Calculated properties

Within SOGGA11, chalcopyrite ZnSiP$_2$ (No. 122) (+1.5% equibiaxial strain in (001), other strain components zero) is found to have a calculated band gap E$_g$ of 0.79 eV. Measurements on unstrained ZnSiP2 (I-42d) find a band gap of 2.07 eV (experimental pseudodirect gap quoted from Landolt-Börnstein).
Within DFT-HSE06, Cd3 S1 Te4 Zn2 (No. 8) is found to have a calculated band gap E$_g$ of 1.58 eV.